Task: estimate the GLLB-SC result for ordered PbS0.5Te0.5 (space group Pm).
Answer: hole mass (harmonic mean over directions) 0.197 m_e

Q: What does GGA-PBE give for SnFe6As (space group P-6m2)?
A: The net magnetic moment is 1.79 μB/atom.

Q: What does SevenNet-0 (machine-learned potential) give for Ga5Co2Ru3 (space group R-3m) (+3% biaxial strain in the (0001) plane)?
A: The volume is 13.8 Å³/atom.

Task: estimate the r2SCAN meta-GGA result for Al3PtRu4Ti2 (space group R3m).
Answer: volume 13.9 Å³/atom

Task: estimate the GGA-PBEsol result for Pt6HfSi6 (space group P6/mmm).
Answer: calculated band gap 0.00 eV

Task: estimate the r2SCAN meta-GGA result for Y2STe2 (space group P-6m2).
Answer: mean electron effective mass 0.81 m_e

Task: estimate the GGA-PBEsol result for Zn2Cd3S3Se2 (space group Cm) (+2.25% uniaxial strain along [001]).
Answer: mean electron effective mass 0.10 m_e

Q: What does GGA-PBE give for rock-salt ZnO (space group Fm-3m) (+2% biaxial strain in the (111) plane)?
A: The volume is 10.4 Å³/atom.
As measured, unstrained ZnO (P63mc) has a volume of 11.90 Å³/atom (293 K, diffraction).

Q: What does EAM (force field) give for Co2Mo (space group Fd-3m)?
A: The shear modulus (Hill average) is 70.10 GPa, the Young's modulus (Hill average) is 185.7 GPa, the elastic constant C11 is 247.9 GPa, the elastic constant C12 is 140.2 GPa and the elastic constant C44 is 83.63 GPa.

Q: What does PW91 give for WMnF6 (space group R-3) (-0.8% biaxial strain in the (0001) plane)?
A: The net magnetic moment is 0.38 μB/atom.

Q: What does DFT-LDA give for TiSrO2Se (space group Pmm2) (at 5 GPa)?
A: The lowest optical phonon at the zone centre (negative if imaginary) is -124.2 cm⁻¹.

Task: estimate the GFN1-xTB (tight binding) result for SnGeSi8C10 (space group R3m).
Answer: mean electron effective mass 0.83 m_e

Task: estimate the optB86b-vdW result for AgLiS2 (space group Pnnm) (remark: doubtful: it includes the strain energy of another functional's geometry).
Answer: formation energy -0.51 eV/atom

Q: What does GGA-PBEsol give for IrPtGe (space group F-43m)?
A: The density of states within about 0.2 eV of the Fermi level is 0.316 states/eV per atom, the mean Fermi velocity is 9.702 10⁵ m/s, the Drude plasma energy (mean over directions) is 7.100 eV and the resistivity times mean free path, ρλ (mean over directions) is 9.756 10⁻¹⁶ Ω m².

Task: estimate the r2SCAN meta-GGA result for 8H-ZnS.
Answer: mean electron effective mass 0.20 m_e
As measured, ZnS (hexagonal (C6v)) has an electron mass of 0.28 m_e (single crystal).

Task: estimate the HSE06@PBE result for GeSi2O6 (space group C222) (-3% biaxial strain in the (001) plane).
Answer: calculated band gap 6.51 eV

Q: What does GGA-PBE give for K2Se3 (space group Cmc21) (-1% biaxial strain in the (010) plane)?
A: The volume is 31.3 Å³/atom.
As measured, unstrained K2Se3 (Cmc21) has a volume of 30.89 Å³/atom (diffraction).

Task: estimate the revPBE result for SnZnN2 (space group P3m1).
Answer: formation energy 0.14 eV/atom

Q: What does PBE+D3(BJ) give for TaSeTe (space group P3m1)?
A: The density is 9.249 g/cm³, the mean distance to the nearest neighbour is 2.675 Å, the lattice constant a is 3.524 Å, the lattice constant c is 25.87 Å and the mean distance from the Ta site to its 6 nearest neighbours is 2.692 Å.

Q: What does BLYP give for Hf2LaKSe6 (space group P4/mmm) (remark: doubtful: it includes the strain energy of another functional's geometry)?
A: The formation energy is -1.50 eV/atom.

Q: What does GGA-PBEsol give for D019 InTi3 (space group P63/mmc)?
A: The formation energy is -0.18 eV/atom.

Q: What does SevenNet-l3i5 (machine-learned potential) give for Cu6PdSn (space group P4/mmm)?
A: The elastic constant C44 is 49.60 GPa, the Poisson's ratio (Hill average) is 0.380, the longitudinal speed of sound in a polycrystal is 4.423 km/s, the transverse speed of sound in a polycrystal is 1.949 km/s and the elastic Debye temperature is 274.6 K.

Q: What does rev-vdW-DF2 give for TiHfPb2O6 (space group I4mm) (at 5 GPa)?
A: The volume is 13.0 Å³/atom.

Task: estimate the r2SCAN meta-GGA result for RbC8 (space group Fddd) (+2.4% uniaxial strain along [010]).
Answer: uniaxial stress, positive in tension 13.42 GPa

Q: What does GGA-PBE give for In2Zr4CN (space group P-3m1) (remark: doubtful: it includes the strain energy of another functional's geometry)?
A: The formation energy is -0.93 eV/atom.

Q: What does PET-MAD-S 1.6+D3(BJ) (machine-learned potential) give for Rb2BaZnF6 (space group P4/mmm)?
A: The volume is 20.0 Å³/atom.

Task: estimate the GW (G₀W₀@PBE) result for C (space group Fd-3m) (+1% biaxial strain in the (001) plane).
Answer: calculated band gap 5.21 eV
Measurements on unstrained C (diamond, Fd-3m) find a band gap of 5.5 eV.

Task: estimate the GGA-PBEsol result for stishovite (SiO2) (space group P42/mnm) (+1.5% uniaxial strain along [110]).
Answer: static dielectric constant 11.2
Experiment gives unstrained SiO2 (amorphous, fused quartz) a static permittivity of 3.9 (at 1 MHz).

Q: What does EAM (force field) give for PtCo4Fe3 (space group Cmmm) (+1.2% uniaxial strain along [001]) (remark: doubtful: it relaxed to a cell whose proportions differ from the given one's by over 8%)?
A: The energy relative to the unstrained cell is 1.091 meV/atom and the uniaxial stress, positive in tension is 2.574 GPa.

Task: estimate the GGA-PBE result for NaHfTeSe (space group R3m) (at 8 GPa).
Answer: density of states within about 0.2 eV of the Fermi level 0.411 states/eV per atom and mean Fermi velocity 5.202 10⁵ m/s

Q: What does HSE06@PBE give for wurtzite BeO (+0.8% uniaxial strain along [0001])?
A: The calculated smallest direct gap is 9.460 eV.
Experimentally, unstrained BeO (wurtzite, P63mc) has a band gap of 10.6 eV.

Q: What does r2SCAN meta-GGA give for MoC (space group P3m1)?
A: The volume is 11.9 Å³/atom.